DFT results

DFT (r2SCAN) run on orthorhombic Ir₂Mn(111) slab (Cmmm, orthorhombic) finished: work function Φ = 4.7 eV
RPBE run on Rh4Al13 (C2/m), (010) surface finished: NH adsorption energy (RPBE) = -0.70 eV, NH₂ adsorption energy (RPBE) = -1.01 eV, ΔE_NH* − ΔE_NH₂* calculated with RPBE = 0.31 eV
hybrid DFT (HSE06) run on tetragonal AgGaSnTe₄ (I4̄, tetragonal) finished: computed E_g^dir = 1.45 eV, computed energy gap including spin-orbit interaction = 0.95 eV
DFT (r2SCAN) run on tetragonal Al₂SnTi₅ (I4/mmm, tetragonal) finished: incompressibility = 116 GPa
hybrid DFT (HSE06) run on NdTaO4 (P2/c) (remark: 4f levels left out) finished: computed E_g^dir = 5.95 eV, computed energy gap including spin-orbit interaction = 5.53 eV
r2SCAN+rVV10 run on tetragonal CCr₂Si₂Th(102) slab (P4/mmm, tetragonal) finished: E_surf = 2.0 J m⁻²
DFT (r2SCAN) run on orthorhombic HfO₄Sn (Cmmm, orthorhombic), element: O, face: (0 1 0) finished: surface oxygen vacancy formation energy = 3.34 eV
the study of a defect (r2SCAN, along one configuration coordinate) run on trigonal Ge₃N₄ (P31c, trigonal), Ge-site Sc (ScGe) finished: defect luminescence FWHM at 300 K = 0.54 eV, HR factor of the defect = 11.0
hybrid DFT (HSE06) run on triclinic Ca₅Dy₃Mn₃O₂₄Ti₅ (P1, triclinic) finished: E_f = -3.1 eV atom⁻¹
the study of doping limits (r2SCAN, against HSE06's band edges) run on tetragonal CuGa₂SbTe₂ (I4̄m2, tetragonal) finished: lowest Fermi level attainable by p-type doping, referenced to the VBM = -0.12 eV, n-type doping limit below the conduction band minimum = -0.10 eV
DFT (r2SCAN) run on orthorhombic Si₅V₆ (Ibam, orthorhombic) finished: E_f = -0.6 eV atom⁻¹; vs measured: formation enthalpy -557 kJ/mol (give or take 0.021)
DFT (r2SCAN) run on L10 MnGa (P4/mmm) finished: net magnetic moment μ = 0.0 μB per atom
hybrid DFT (HSE06) run on CuMgInTe3 (I-42d) finished: computed E_gap = 1.5 eV
r2SCAN+rVV10 run on tetragonal AlCu₃Se₄ (I4̄2m, tetragonal) finished: E_f = -0.5 eV atom⁻¹
DFT (r2SCAN) run on Tb3Cu2Ge4 (C2/m), (40-1) surface finished: E_surf = 1.2 J m⁻²
DFT (r2SCAN) run on MnRu4Ga3 (I4/mmm) finished: incompressibility = 225 GPa